Calculated properties

W2MoO9 (#65) (+3% (001) biaxial strain) was studied in PET-OMat-S (machine-learned potential), where its volume per atom equals 16.4 Å3/atom.
Sr2PtSeO6 (C2/m) was studied in PBE (remark: doubtful), where its orientationally averaged effective hole mass (harmonic average) equals 3.622 m₀.
Within SevenNet-l3i5 (machine-learned potential), La2ZnO4 (Cmce) is found to have a frequency of the lowest Γ-point optical mode (negative values denote imaginary frequencies) of -57.73 1/cm.
MnFeCo3Ni3 (#115) was studied in PBEsol, where its unit-cell parameter a equals 3.511 Å, its c equals 6.906 Å, its theoretical density equals 9.044 g/cm3 and its mean nearest-neighbour distance equals 2.448 Å.
La2FeAlO6 (#225) was studied in LAK, where its magnetic moment equals 0.50 μB/atom.
Sr2ZrPbO6 (#25) was studied in PBEsol, where its enthalpy of formation equals -2.54 eV per atom.
Within PBE, MnFe2Co8Ni (Cmm2) (-1.2% biaxial strain in the (001) plane) is found to have a largest Mn–ligand distance in the first coordination shell of 2.576 Å and an out-of-plane strain normal to (001) of 1.452 %.
Ge3SiO8 (#3) was studied in PBE, where its ε(0) equals 14.4.
Within PBEsol, BaCaTi2O6 (#160) is found to have an electron effective mass of 0.93 m₀.
CdCl2-type cobalt chloride (-2.25% (0001) biaxial strain) was studied in HSE06, where its largest on-site spin moment equals 2.658 μ_B. Experiment gives unstrained CoCl2 (rhombohedral, R-3m) an ordered moment of 3.1 μB (for Co, neutron diffraction).
Mo2Fe (#69) (uniaxial [001] strain of +1%) was studied in PBE, where its magnetic moment equals 0.70 μB/atom.
CoNi2Si6 (#71) (+0.75% (001) biaxial strain) was studied in CHGNet 0.3.0 (machine-learned potential), where its volume per atom equals 13.2 Å3/atom.
A nanosheet of NbTe2 (niobium ditelluride) was studied in PET-MAD-S 1.6 (machine-learned potential) (remark: without LO-TO splitting), where its top zone-centre optical mode equals 268 1/cm.
IrMn (#123) (-2.4% (001) biaxial strain) was studied in SCAN, where its magnetic moment equals 0.00 μB/atom.
Au (gold) was studied in r2SCAN+rVV10, where its mean density of states in a window of roughly ±0.2 eV centred on E_F equals 0.270 states/eV per atom, its average Fermi velocity equals 14.22 10⁵ m/s, its VRH shear modulus G equals 21.10 GPa, its aggregate Young's modulus Y (VRH) equals 60.71 GPa, its elastic constant C11 equals 180.5 GPa and its elastic constant C12 equals 156.2 GPa. In the lab, it shows a shear modulus of 27 GPa (polycrystal, pure, annealed), a Young's modulus of 78 GPa (293 K), a C11 of 192.3 GPa (single crystal, 300 K, adiabatic) and a C12 of 157 GPa (fcc).
Within r2SCAN+D3(BJ), W4Se3Te5 (Pm) is found to have a d_min(W–first shell) of 2.528 Å and a largest W–ligand distance in the first coordination shell of 2.842 Å.
Within r²SCAN, W2N (ditungsten nitride) (#162) (-1% (0001) biaxial strain) (remark: doubtful) is found to have a mean density of states in a window of roughly ±0.2 eV centred on E_F of 0.571 states/eV per atom.
Within MACE-MPA-0 (machine-learned potential), Ti3CN2 (#71) (+2.4% (010) biaxial strain) is found to have a volume per atom of 10.0 Å3/atom.
PtPb4 (#68) was studied in PET-MAD-S 1.6 (machine-learned potential), where its bulk modulus equals 39 GPa.
Within r2SCAN+D4, low cristobalite (silica) (pressurized to 4 GPa) is found to have a volume per atom of 11.8 Å3/atom. In the lab, SiO2 (P41212) at ambient pressure shows a volume of 14.40 Å³/atom (338 K, diffraction).
Ti2Ta2Ni2C (#119) was studied in PBE, where its volume per atom equals 13.7 Å3/atom.
Within r²SCAN, CaSi2 (I41/amd) is found to have a mean density of states in a window of roughly ±0.2 eV centred on E_F of 0.247 states/eV per atom and an E − E(R-3m) of 27.80 meV atom⁻¹.
α-cuprous aluminum tetrachloride (uniaxial [001] strain of +0.5%) was studied in MACE-MPA-0+D3(BJ) (machine-learned potential), where its strain energy equals 0.024 meV atom⁻¹ and its uniaxial tensile stress (negative in compression) equals 0.065 GPa.
Within LDA, Ba3HfO5 (#140) (remark: without LO-TO splitting) is found to have a top zone-centre optical mode of 767 1/cm.
15R-ZnS (R3m) (+2.25% shear strain between [1-100] and [0001]) was studied in PBEsol, where its mean nearest-neighbour distance equals 2.317 Å, its d_min(S–first shell) equals 2.315 Å and its largest S–ligand distance in the first coordination shell equals 2.326 Å.
Within HSE06@PBE, CuAu-ordered GaAlAs2 (#115) is found to have a computed minimum vertical band gap of 1.807 eV.
Within HSE06@PBE, Tl2ZnZrS4 (C2/m) (+3% biaxial strain in the (001) plane, other dimensions held) is found to have a computed minimum vertical band gap of 2.181 eV.
TiAl (titanium aluminide) (#187) was studied in PET-OMat-S (machine-learned potential), where its volume per atom equals 16.6 Å3/atom.
Within PBEsol, Pd2Se3S (#4) (remark: doubtful) is found to have a mean density of states in a window of roughly ±0.4 eV centred on E_F of 0.229 states/eV per atom.
A sheet of SnV2S6 (on the lattice of SnPt2S6) was studied in WC (remark: doubtful), where its vacuum work function equals 6.02 eV.
TiTaC2 (Imma) was studied in PET-OMat-S (machine-learned potential), where its volume per atom equals 10.7 Å3/atom.
Within PBE, CsCl-type ScMg is found to have a mean density of states in a window of roughly ±0.2 eV centred on E_F of 1.237 states/eV per atom, an average Fermi velocity of 3.202 10⁵ m/s, a VRH shear modulus G of 29.47 GPa, an aggregate Young's modulus Y (VRH) of 73.87 GPa, an elastic constant C11 of 65.21 GPa and an elastic constant C12 of 42.31 GPa.